## Lu2CCl2 (R-3m), sheet, 2 layers
PBEsol+D3(BJ) results
calculated electronic band gap: 0.81 eV

## monoclinic B8C4SeS3 (C2)
DFT-PBEsol results
calculated electronic band gap: 0.97 eV

## orthorhombic Pd2MoGe3 (Pmc2_1), (0 1 0) face, 9.3 Å thick
DFT-HSE06 results
calculated electronic band gap: 0.00 eV

## triclinic Zn5Te2SSe2 (P1)
DFT-HSE06 results
calculated electronic band gap: 2.43 eV

## orthorhombic BaS3 (Aea2)
r2SCAN+D4 results
calculated electronic band gap: 1.38 eV
experiment: BaS3 (P-421m): band gap = 2.51 eV (nanostructure, diffuse reflectance)

## BaAl2Ge2 (I4/mmm), (100) surface, 6.4 Å film
DFT-PBEsol results
calculated electronic band gap: 0.00 eV

## monoclinic InAt3 (C2/m), freestanding sheet, 1 ML
HSE06+D3 results
calculated electronic band gap: 2.24 eV

## hexagonal IrV3Zr2 (P6_3/mmc), (10-10) face, 8.9 Å thick
DFT-HSE06 results
calculated electronic band gap: 0.00 eV

## tetragonal Zn4Se3Te (I-42m)
DFT-HSE06 results
calculated electronic band gap: 2.18 eV

## Pb5SSe2Te2 (C2/m), (010) surface, 8.8 Å film
DFT-HSE06 results
calculated electronic band gap: 1.59 eV

## In2Ga2S5Se (C2), (100) surface, 9.3 Å film
DFT-HSE06 results
remark: doubtful: the cells may differ in a second way, such as a distortion that only some of them made, so their differences needn't come from the stated change
calculated electronic band gap: 2.63 eV

## Pb4SnSe2Te3 (Cm), (010) surface, 8.9 Å film
HSEsol results
calculated electronic band gap: 1.39 eV

## monoclinic Ga2InP3 (C2), (1 0 0) face, 17.7 Å thick
WC results
calculated electronic band gap: 1.19 eV

## Ca3Sb2P (P63)
DFT-HSE06 results
calculated electronic band gap: 0.00 eV

## hexagonal BiBaK (P6_3/mmc), (10-10) face, 10.5 Å thick
vdW-DF2 results
calculated electronic band gap: 0.00 eV

## orthorhombic AlGaCu2Te4 (Fmm2)
evGW0@r2SCAN results
calculated electronic band gap: 0.92 eV
experiment: AlGaCu2Te4 (alloy, I-42d): band gap = 1.45 eV (nanostructure)

## Fe4Ge, (110)-oriented film, ≈9-Å-thick layer
HSEsol results
calculated electronic band gap: 0.00 eV

## trigonal SnSiTe3 (P-31m)
DFT-HSE06 results
calculated electronic band gap: 0.00 eV

## tetragonal VLa2AsO8 (I-4m2)
DSH results
calculated electronic band gap: 6.84 eV

## monoclinic Ga2HgSe2Te2 (C2)
r2SCANh results
calculated electronic band gap: 1.54 eV

## monoclinic LiSbS (P2_1/m)
DFT (LDA) results
calculated electronic band gap: 0.00 eV

## trigonal Co2RhLa6 (P-31m), (10-10) face, 12.1 Å thick
DFT-HSE06 results
calculated electronic band gap: 0.00 eV

## monoclinic BiInSe2 (Cm)
DFT-HSE06 results
calculated electronic band gap: 0.89 eV

## monoclinic Y4CTe2 (C2/m), (0 0 1) face, 21.8 Å thick
DFT-PBEsol results
calculated electronic band gap: 0.00 eV